Simulation summary

[PBE0] epsilon-Cu3Sn (space group No. 63): formation energy from the elements = -0.06 eV atom⁻¹ [measured: Cu3Sn (phase not stated): formation enthalpy = -8 kcal/mol]
[vdW-DF2] Nb2AlC MAX phase (space group No. 194): polycrystalline shear modulus G = 99.5 GPa, orientation-averaged Young's modulus = 246 GPa, polycrystalline Poisson's ratio ν = 0.236, second-order elastic constant C11 = 270 GPa, second-order elastic constant C12 = 81.8 GPa, second-order elastic constant C13 = 108 GPa [measured: shear modulus = 117 GPa, Young's modulus = 286 GPa, Poisson's ratio = 0.21 (polycrystal, ultrasonic speeds of sound)]
[PBE+D3] tetragonal ErAu2 (space group No. 139): cell parameter a = 3.660 Å, c lattice constant = 8.928 Å [measured: a = 3.665, c = 8.932 Å (CaC2 type)]
[rVV10] zircon-type ZrSiO4: polycrystalline shear modulus G = 98.1 GPa, orientation-averaged Young's modulus = 254 GPa, polycrystalline Poisson's ratio ν = 0.296, second-order elastic constant C11 = 388 GPa, second-order elastic constant C12 = 60.0 GPa, second-order elastic constant C13 = 141 GPa [measured: shear modulus = 109 GPa (zircon, single crystal, 298 K, isotropic average, nonmetamict), Young's modulus = 207 GPa (zircon, ceramic, sintered, 5-15% porosity), Poisson's ratio = 0.25 (zircon, 298 K), C11 = 423.7 GPa (zircon, single crystal, nonmetamict), C12 = 70.3 GPa (zircon, single crystal, set iii of three), C13 = 149.5 GPa (ultrasonic pulse superposition and phase comparison)]
[PBE+D3] alpha-Na2B4O7: cell parameter a = 6.552 Å, unit-cell parameter b = 8.619 Å, c lattice constant = 10.498 Å, angle between the b and c axes = 93.20 deg, angle β between lattice vectors a and c = 94.79 deg, interaxial angle gamma = 90.65 deg
[HSE] rhombohedral AsI3 (space group No. 148), on the r2SCAN+rVV10 structure: theoretical min. direct gap = 2.88 eV
[r²SCAN] rhombohedral RbClO3 (space group No. 160): formation energy from the elements = -0.81 eV atom⁻¹ [measured: formation enthalpy = -392.4 kJ/mol, or -0.8134 eV/atom (298 K)]
[HSE] orthorhombic Ir2S3 (space group No. 60): theoretical electronic band gap = 1.83 eV
[LC-ωPBE] tetragonal SrMg3SiN4 (space group No. 88), on the r2SCAN structure: theoretical min. direct gap = 9.45 eV
[revPBE] monoclinic YCl3 (space group No. 12) (remark: it relaxed far from the starting structure): cell parameter a = 7.086 Å, unit-cell parameter b = 12.272 Å, c lattice constant = 8.353 Å, angle β between lattice vectors a and c = 106.83 deg [measured: a = 6.92, b = 11.94, c = 6.44 Å (diffraction, on the paper's own axes)]
[optB86b-vdW] MgAl2O4 spinel (space group No. 227): K0 = 189 GPa [measured: bulk modulus = 190.8 GPa (cubic spinel, 300 K, high-pressure synchrotron powder XRD)]
[r2SCAN+D4] ZnTe (space group F-43m): εs = 10.3 [measured: static permittivity = 10.4 (zincblende)]
[r2SCAN+D4] bismuthinite (Bi2S3): εs = 65.6 [measured: static permittivity = 100 (single crystal)]
[vdW-DF-cx] diaspore (AlO(OH)) (space group No. 62): V/N = 7.4 Å3/atom [measured: volume = 7.38 Å³/atom (diffraction)]
[vdW-DF-cx] BaMn2P2 (space group I4/mmm): V/N = 17.9 Å3/atom [measured: volume = 21.29 Å³/atom (diffraction)]
[vdW-DF-cx] Nb4AlC3 MAX phase: formation energy from the elements = -0.66 eV atom⁻¹
[B3LYP] TbB4 (space group P4/mbm): cell parameter a = 7.127 Å, c lattice constant = 4.052 Å [measured: a = 7.118, c = 4.029 Å (tetragonal)]
[vdW-DF-cx] vacancy-ordered double perovskite Cs2TeI6: V/N = 43.6 Å3/atom
[r2SCAN+D4] monoclinic Li2ZrO3: V/N = 10.0 Å3/atom
[r2SCAN+rVV10 with independent particles and r2SCAN+rVV10's gap, at 589 nm] rock-salt SrS (space group Fm-3m), on the r2SCAN+rVV10 structure: refractive index = 2.25, birefringence Δn = 0.000 [measured: refractive index = 2.107 (at 589 nm, tabulated sodium D-line value)]
[r²SCAN] cubic La2O3 (space group Ia-3): V/N = 18.6 Å3/atom [measured: volume = 18.62 Å³/atom (diffraction)]
[HSE06+D3] hexagonal GdAgGe (space group No. 189) (remark: in its own antiferromagnetic order): magnetic moment = 0.00 μB per atom
[BEEF-vdW] WOCl4 (space group I4): cell parameter a = 8.969 Å, c lattice constant = 4.058 Å [measured: a = 8.48, c = 3.99 Å]
[vdW-DF-cx] spinel HgCr2S4: V/N = 19.0 Å3/atom
[optB86b-vdW] orthorhombic GdSi (space group No. 62) (remark: in its own antiferromagnetic order): magnetic moment = 0.00 μB per atom [measured: saturation moment per atom = 3.65 μB (single crystal, in a saturating field, 4.2 K, pulsed-field magnetization up to 40 T)]
[revTPSS] spinel MgCr2O4: cell parameter a = 8.348 Å [measured: a = 8.333 Å (picrochromite, spinel, 299 K, X-ray diffraction)]
[BLYP] Ni3V2O8 (space group Cmce): cell parameter a = 6.015 Å, unit-cell parameter b = 11.609 Å, c lattice constant = 8.350 Å [measured: a = 5.933, b = 11.385, c = 8.239 Å (diffraction, on the paper's own axes)]
[HSE] orthorhombic BaSn2S5 (space group No. 56), on the r2SCAN+rVV10 structure: theoretical electronic band gap = 2.50 eV [measured: BaSn2S5 (orthorhombic): band gap = 2.35 eV (single crystal, approximate value)]
[r2SCAN+rVV10] alpha-NiS (space group No. 194): polycrystalline shear modulus G = 53.0 GPa, orientation-averaged Young's modulus = 138 GPa, polycrystalline Poisson's ratio ν = 0.304, second-order elastic constant C11 = 200 GPa, second-order elastic constant C12 = 83.4 GPa, second-order elastic constant C13 = 76.6 GPa
[r2SCAN+rVV10 with independent particles and HSE06's gap, where absorption reaches 1 per μm] rhombohedral CsGeCl3 (space group R3m), on the r2SCAN+rVV10 structure: theoretical optical bandgap = 2.46 eV
[DFT-LDA] tetragonal YNi2B2C (space group No. 139): second-order elastic constant C33 = 304 GPa, second-order elastic constant C44 = 67.7 GPa, second-order elastic constant C66 = 147 GPa [measured: C33 = 261 GPa (300 K, ultrasound), C44 = 64.3 GPa (77 K, ultrasonic phase method), C66 = 143 GPa (single crystal, 300 K, ultrasonic time of flight)]
[BLYP] NaOsO3 (space group Pnma): cell parameter a = 5.474 Å, unit-cell parameter b = 7.698 Å, c lattice constant = 5.417 Å [measured: a = 5.384, b = 7.58, c = 5.328 Å (synchrotron powder XRD, on the paper's own axes)]